Simulation summary

The (010) surface plane of BaV2O6 (#14) (10.6 Å film) was studied in HSE06, where its electron affinity equals 3.9 eV.

An atomically thin sheet of Bi2S2Te (#166) (2 layers) was studied in rVV10, where its electron affinity equals 5.2 eV.

Within N12, the (010) surface plane of Bi3SbSe6 (#11) (4.1 Å film) is found to have an electron affinity of 3.5 eV.

The (100) surface plane of perovskite CaPbO3 (5.9 Å film) was studied in HISS, where its electron affinity equals 4.2 eV.

Within PBEsol, the (010) surface of InScN2 (Pmc21) (6.1 Å film) is found to have an electron affinity of 4.1 eV.

Within PBEsol, the (001) surface plane of Ca2BN2F (#62) (5.0 Å film) is found to have an electron affinity of 2.5 eV.

The (010) surface plane of In3Al2P4As (#44) (8.1 Å film) was studied in r2SCAN, where its electron affinity equals 4.1 eV.

Within SOGGA, the (11-20) surface plane of KMg2Cd2As3 (#166) (4.4 Å film) is found to have an electron affinity of 2.9 eV.

The (010) surface plane of SrLaAgSe3 (#11) (8.5 Å film) was studied in r2SCAN, where its electron affinity equals 3.0 eV.

Within HISS, the (010) surface plane of ordered AlP0.8As0.2 (#8) (3.9 Å film) is found to have an electron affinity of 3.5 eV.

Within LDA, the (010) surface plane of ordered Rb0.4Na0.6Br (#12) (4.5 Å film) is found to have an electron affinity of 1.4 eV.

The (100) surface plane of InGaPSb (#25) (6.3 Å film) was studied in r2SCAN, where its electron affinity equals 4.6 eV.

The (100) surface plane of NaZnAsO4 (#82) (5.1 Å film) was studied in PBEsol, where its electron affinity equals 3.0 eV.

Within v2-sregTM, the (010) surface plane of InBiO4 (#65) (10.6 Å film) is found to have an electron affinity of 7.1 eV.

The (100) surface of MgTl2SiSe4 (I-42m) (4.0 Å film) was studied in r2SCAN, where its electron affinity equals 4.7 eV.

The (110) surface plane of SnSe (#87) (12.1 Å film) was studied in r2SCAN+rVV10, where its electron affinity equals 3.9 eV. Experimentally, SnSe (orthorhombic (GeS-type, Pnma)) has an electron affinity of 4.03 eV ((100) face, photoemission plus optical absorption).

The (100) surface of Ba2PbF6 (Immm) (4.3 Å film) was studied in HISS, where its electron affinity equals 0.7 eV.

Within r2SCAN, the (100) surface plane of Ag2GaBO4 (#82) (7.3 Å film) is found to have an electron affinity of 4.4 eV.

Within PBEsol, the (11-20) surface plane of LiSrP (#187) (8.5 Å film) is found to have an electron affinity of 2.5 eV.

The (010) surface plane of AgGaTe2 (#14) (12.2 Å film) was studied in PBEsol, where its electron affinity equals 4.0 eV.

The (001) surface of CsBH4 (F-43m) (7.2 Å film) was studied in HSE06, where its electron affinity equals 0.7 eV.

The (001) surface plane of AgNO3 (#18) (10.2 Å film) was studied in HSE06, where its electron affinity equals 3.6 eV.

An atomically thin sheet of Hf2Ti2SnS10 (#12) (1 layer) was studied in SOGGA, where its electron affinity equals 5.6 eV.

Within HISS, an atomically thin sheet of ScBi2SbTe6 (#6) (2 layers) (remark: doubtful) is found to have an electron affinity of 4.8 eV.

The (001) surface plane of Na4UO5 (#87) (6.9 Å film) was studied in TASK, where its electron affinity equals 1.4 eV.

Within r2SCAN, the (110) surface plane of ZrPbO4 (#109) (12.3 Å film) is found to have an electron affinity of 6.4 eV.

The (001) surface plane of orthorhombic BaCu2Se2 (21.3 Å film) was studied in HSE06, where its electron affinity equals 1.8 eV.

The (010) surface of Na4GaI5 (C2/m) (9.1 Å film) was studied in PBEsol, where its electron affinity equals 2.2 eV.

Within HSE06, the (100) surface plane of Mg2SnSiP4 (#82) (14.5 Å film) is found to have an electron affinity of 3.6 eV.

Within HSE06, a slab cut parallel to the (110) plane of ordered AlP0.5As0.5 (about 8 Å thick, with Sb for the outermost As) is found to have an electron affinity of 4.1 eV.

Within vdW-DF-C09, an atomically thin sheet of W2SnS5Te (#8) (2 layers) (remark: doubtful) is found to have an electron affinity of 5.4 eV.

The (010) surface plane of RbBr2Cl (#8) (5.1 Å film) was studied in LDA, where its electron affinity equals 4.4 eV.